1. C6InLu3N12 (R3): PET-MAD-S 1.6 (machine-learned potential) transverse acoustic velocity vT in polycrystalline form 2.421 km s⁻¹, ΘD (elastic) 328.5 K
2. dinickel boride (Ni2B) (I4/mcm), at 8 GPa: DFT (r2SCAN) minimum optical phonon frequency ω_min at the Γ point (imaginary modes negative) 172.1 cm⁻¹
3. aluminium orthophosphate (AlPO4) (P2_1), +1.2% biaxial strain in the (001) plane: HISS computed direct band gap 8.281 eV
4. Cu2Ga2SeTe3 (C2): PET-OMat-S (machine-learned potential) K0 50 GPa
5. Ag2PdY3 (P-3m1): LAK mean atomic volume 24 Å^3/atom
6. 3R-tungsten(IV) sulfide, +1.5% shear strain between [1-100] and [11-20]: rev-vdW-DF2 minimum optical phonon frequency ω_min at the Γ point (imaginary modes negative) 289.7 cm⁻¹, average lattice thermal conductivity at 300 K 122.2 W/m-K, lattice thermal conductivity κ⊥ (normal to c) at 300 K 181.8 W/m-K, orientation-averaged phonon thermal conductivity at 300 K for isotopically pure material 166.3 W/m-K; vs measured: unstrained WS2 (P63/mmc): thermal conductivity 53 W/(m K) (bilayer), thermal conductivity 124 W/(m K) (in the basal plane, 295 K)
7. stannite CZGeS, on the lattice of Cu2ZnSnS4: DFT (r2SCAN) computed direct band gap 0.500 eV; vs measured: unstrained Cu2ZnGeS4 (stannite, I-42m): band gap 2.25 eV (300 K, direct)
8. AlCaInTe4 (P4/nbm): r²SCAN+D4 (remark: doubtful) relative permittivity εr (electronic contribution, averaged over directions) 8.300, long-wavelength refractive index n∞ averaged over polarisation directions 2.881
9. B4GaN3P2 (Imm2): PET-MAD-S 1.6 (machine-learned potential) (remark: without LO-TO splitting) highest Γ-point phonon frequency 1017 cm⁻¹
10. AtI7Pb4 (Cm): DD-r²SCANH computed band gap 3.3 eV
11. Al3RuZr2 (R-3m): HISS (remark: without LO-TO splitting) highest Γ-point phonon frequency 465 cm⁻¹
12. alpha-dibismuth tritelluride, +3% uniaxial strain along [11-20]: SCAN+rVV10 elastic strain energy 4.582 meV per atom, axial stress under uniaxial loading (tensile positive) 1.365 GPa